First-principles data

Calculations on scandium cadmium oxide (Sc$_{3}$CdO) (Pm$\bar{3}$m) with r2SCAN+rVV10 yield a bulk modulus of 108 GPa.
Calculations on intermetallic MgZrNi$_{4}$ (F$\bar{4}$3m) with DFT (r2SCAN) yield a bulk modulus of 167 GPa.
Calculations on Ta2C (Pbcn) with DFT (r2SCAN) yield a bulk modulus of 282 GPa.
Calculations on intermetallic FeRh$_{3}$ (I4/mmm) with DFT (r2SCAN) yield a bulk modulus of 244 GPa.
With r2SCAN+rVV10, we obtain for zirconium indium antimonide (ZrIn$_{31}$Sb$_{32}$) (P$\bar{4}$3m) a bulk modulus of 46 GPa.
With DFT (r2SCAN), we obtain for intermetallic Pr$_{3}$Ni$_{2}$Sn$_{7}$ (Cmmm) a bulk modulus of 76 GPa.
Experimentally, Ag2Te (P21/c) has a bulk modulus of 66.48 GPa (monoclinic beta-Ag2Te, powder, 300 K, high-pressure XRD). Calculations on β-silver(I) telluride (P2$_{1}$/c) with DFT (r2SCAN) yield a bulk modulus of 58 GPa.
With DFT (r2SCAN), we obtain for barium nickel germanide (BaNiGe) (Pnma) a bulk modulus of 46 GPa.
Calculations on Pr$_{2}$GeAs (Cmcm) with DFT (r2SCAN) yield a bulk modulus of 71 GPa.
Calculations on intermetallic Mn$_{5}$Sn$_{3}$ (P6$_{3}$/mcm) with DFT (r2SCAN) yield a bulk modulus of 69 GPa.
Calculations on SrMo5O8 (P21/c) with DFT (r2SCAN) yield a bulk modulus of 185 GPa.
With DFT (r2SCAN), we obtain for intermetallic Mn$_{3}$Ir (P6$_{3}$/mmc) a bulk modulus of 136 GPa.
Calculations on intermetallic Y$_{2}$Mn$_{2}$Co$_{15}$ (R$\bar{3}$m) with DFT (r2SCAN) yield a bulk modulus of 155 GPa.
Calculations on cadmium hafnium nitride (CdHfN$_{2}$) (P3m1) with DFT (r2SCAN) yield a bulk modulus of 181 GPa.
With DFT (r2SCAN), we obtain for Fe2Pt (I4/mmm) a bulk modulus of 195 GPa.
Calculations on intermetallic Ba$_{3}$CuGa$_{2}$ (C2/c) with DFT-PBEsol yield a bulk modulus of 28 GPa.
With DFT (r2SCAN), we obtain for yttrium zirconium nitride (YZr$_{3}$N$_{4}$) (Cmmm) a bulk modulus of 239 GPa.
Calculations on intermetallic Ba$_{3}$Zn$_{2}$Al (C2/c) with DFT (r2SCAN) yield a bulk modulus of 24 GPa.
Calculations on gadolinium scandium oxide (Gd$_{3}$Sc$_{5}$O$_{12}$) (Ia$\bar{3}$d) with DFT (r2SCAN) yield a bulk modulus of 145 GPa.
Calculations on Fe7Co4Ga (Cmmm) with DFT (r2SCAN) yield a bulk modulus of 192 GPa.
With r2SCAN+rVV10, we obtain for K2HoF5 (Pnma) a bulk modulus of 46 GPa.
With DFT (r2SCAN), we obtain for intermetallic SrMg$_{3}$Ga (P2$_{1}$/m) a bulk modulus of 35 GPa.
Calculations on Zr$_{5}$BSb$_{3}$ (P6$_{3}$/mcm) with DFT (r2SCAN) yield a bulk modulus of 125 GPa.
With r2SCAN+rVV10, we obtain for intermetallic Ba$_{4}$Mg$_{3}$Al$_{5}$ (P6$_{3}$/mmc) a bulk modulus of 32 GPa.